Simulation summary

CoC2N2S2 in P-1; vdW-DF-C09 (remark: doubtful: it includes the strain energy of another functional's geometry); E_f 0.14 eV per atom; vs experimental value: CoC2N2S2 (C2/m): formation enthalpy = 101 kJ/mol (298 K)
Cr₂Mo₃VW₂ in #107; HSE06; bulk modulus 288 GPa
layered perovskite TiLaNaO₄; DD-r²SCANH; calculated energy gap 5.23 eV
InSbSe₃ in #36; rVV10 (remark: doubtful: the gap is so narrow that the bands may be inverted); average electron effective mass 0.22 m₀
Zn₄MgS₅ in #160, constrained to the MgCd₄S₅ lattice; HSE06; calculated energy gap 2.49 eV
Ni₂Cu₄Ti₂B in #139; HISS; electronic DOS in a window of about ±0.2 eV centered on the Fermi energy 0.587 states/eV per atom
SrGeCl in R-3m; HSE06; cell volume per atom 29.8 Å^3/atom
TiSi in #63; r2SCAN; cell volume per atom 14.8 Å^3/atom
ZnBaOS in #186; r2SCAN; cell volume per atom 21.5 Å^3/atom; vs experimental value: ZnBaOS (Cmcm): volume = 19.47 Å³/atom (240 K, diffraction)
Zn₄HgTe₄S in #82; r²SCAN-L; calculated energy gap 1.27 eV
AuFrS in #63; PBEsol; bulk modulus 14 GPa
RhScAl2S6 in R-3; r2SCAN; average electron effective mass 1.00 m₀
BeCdGeS3O in P1, -2% biaxial strain in the (010) plane; PBEsol; energy relative to the unstrained structure 5.100 meV/atom; mean in-plane stress σ∥ (positive = tensile) -2.255 GPa
InCoRuSc in #216; HSE06; elastic constant C44 82.86 GPa; Poisson's ratio (Hill) 0.288; longitudinal wave speed cL in a polycrystal 5.532 km/s; vt (polycrystal) 3.019 km/s; Debye temperature (elastic) 401.4 K
MoN₂ in #187, (0001) biaxial strain, ε = +0.75%; M11; calculated minimum direct band gap 5.751 eV
SnOs₂Ti in #225, constrained to the TiOs₂Ge lattice; HISS (remark: doubtful); calculated minimum direct band gap 1.946 eV
La₂SeF₂Cl₂ in #166, under uniaxial strain of -1.2% in the [11̄00] direction; optB88-vdW; calculated minimum direct band gap 2.565 eV
Ti₃TaC₂N₂ in #187; r2SCAN; density 7.727 g cm⁻³; mean nearest-neighbor separation 2.144 Å; unit-cell parameter a 3.003 Å; length of lattice vector c 10.36 Å; mean distance between the titanium site and the 6 closest atoms 2.152 Å
MoO₂I₂ in #15, pressurized to 6 GPa; HSE06; calculated energy gap 0.00 eV
ReNbS₃Se in #156; r²SCAN+D3(BJ) (remark: without LO-TO splitting); highest optical phonon frequency at Γ 409 cm-1
Nb₃B₄ in #71; r²SCAN-L; cell volume per atom 10.5 Å^3/atom; vs experimental value: volume = 10.97 Å³/atom (diffraction)
Ta₇Ti in #123; PET-OMat-S (machine-learned potential); lowest zone-center optical phonon frequency (negative if imaginary) 66.29 cm-1
W₃Ta in #63; PBEsol; electronic DOS in a window of about ±0.2 eV centered on the Fermi energy 0.367 states/eV per atom; G_Hill 133.7 GPa; aggregate Young's modulus Y (VRH) 348.3 GPa; Poisson's ratio (Hill) 0.303; longitudinal wave speed cL in a polycrystal 5.000 km/s; vt (polycrystal) 2.659 km/s
SnCdAg₂Te₄ in #121; PBEsol; G_Hill 13.39 GPa; aggregate Young's modulus Y (VRH) 36.53 GPa; elastic constant C11 55.41 GPa; elastic constant C12 39.28 GPa; elastic constant C13 39.31 GPa; elastic constant C33 54.99 GPa
wurtzite CdSe in #186, (112̄0) biaxial strain, ε = -1%; PBEsol; energy relative to the unstrained structure 1.286 meV/atom; mean in-plane stress σ∥ (positive = tensile) -0.660 GPa
Ti3Pd in Pm-3n; BEEF-vdW; E_f -0.30 eV per atom
Pd₄Nb in #87, (001) biaxial strain, ε = -0.5%; PBEsol; cell volume per atom 14.9 Å^3/atom
SnWO₄ in #65; PBEsol; bulk modulus 111 GPa; vs experimental value: SnWO4 (Pnna): bulk modulus = 73.6 GPa (synchrotron powder XRD in a diamond-anvil cell)
Zr2Ag3 in P4/nmm, +2% biaxial strain in the (100) plane; HSE06 (remark: doubtful); energy relative to the unstrained structure 4.043 meV/atom
GeSiO4 in Cmmm; HSE06; calculated energy gap 5.26 eV
IrNaTe₂ in #164; HSE06; E_f -0.67 eV per atom
Nb3W2Al in P4/mmm; HISS; cell volume per atom 16.7 Å^3/atom